Calculations on Zr2GaB in R-3m (+0.5% biaxial strain in the (11-20) plane) with DFT-r2SCAN yield a lattice parameter c of 20.47 Å, a theoretical density of 6.123 g/cm^3, a mean nearest-neighbor separation of 2.525 Å, a shortest Zr nearest-neighbour distance of 2.405 Å, a longest Zr–neighbour distance in the first coordination sphere of 2.416 Å and an out-of-plane strain normal to (11-20) of -0.329 %.
Calculations on CaS2C2O6F6 in R-3, #148 with r2SCAN+D3(BJ) (remark: doubtful: the pseudopotential, basis or grid may have caused an error) yield a lattice parameter a of 5.241 Å, a lattice parameter c of 31.16 Å and a theoretical density of 2.273 g/cm^3. In experiments on it, a = 5.605 Å (synchrotron X-ray powder diffraction).
With DFT-r2SCAN, we obtain for RuTiSi in Pnma, #62 a mean density of states in a window of roughly ±0.4 eV centred on E_F of 0.438 states/eV per atom.
With SCAN, we obtain for Ir2RuZr in P4/mmm, #123 a volume of 15.0 Å³ per atom.
Calculations on Zn4Ag4ScYSr2 in C2/m, #12 (+1.12% shear, axes [001] and [010]) with DFT-PBEsol yield a mean density of states in a window of roughly ±0.4 eV centred on E_F of 0.729 states/eV per atom, an E_strained − E_unstrained of 0.140 meV per atom and a σ_shear of 0.203 GPa.
With PET-MAD-S 1.6 (machine-learned potential), we obtain for Nb2Hf3C4 in C2/m, #12 a lowest Γ-point phonon frequency excluding acoustic modes (imaginary reported as negative) of 123.8 cm^-1.
With DFT-PBEsol, we obtain for SnPb2S3 in Pmmn, #59 a volume of 25.0 Å³ per atom.
Calculations on TaGe in P213, #198 with DFT-PBEsol yield a computed energy band gap of 0.00 eV.
Calculations on YZnAl4 in F-43m with mBEEF yield a mean density of states in a window of roughly ±0.2 eV centred on E_F of 0.613 states/eV per atom.
With DFT (LDA), we obtain for Cu3Mo2 in P4/nmm, #129 (fixed Ta2Cu3 cell) a mean density of states in a window of roughly ±0.2 eV centred on E_F of 0.672 states/eV per atom.
With DFT-r2SCAN, we obtain for Al2Co4MoTa in P4/mmm, #123 (under biaxial strain of +1.5% in the (001) plane, other dimensions fixed) a mean density of states in a window of roughly ±0.2 eV centred on E_F of 0.307 states/eV per atom, a spin polarisation of the electronic states near the Fermi level of 94.62 % and a largest on-site spin moment of 1.266 μ_B.
Calculations on Ni4AgPt3 in P2/m, #10 with DFT-PBEsol yield a theoretical density of 14.70 g/cm^3, a mean nearest-neighbor separation of 2.547 Å, a lattice parameter a of 5.313 Å, a unit-cell edge length b of 2.691 Å, a lattice parameter c of 7.330 Å and a lattice angle β of the conventional cell of 90.03 deg.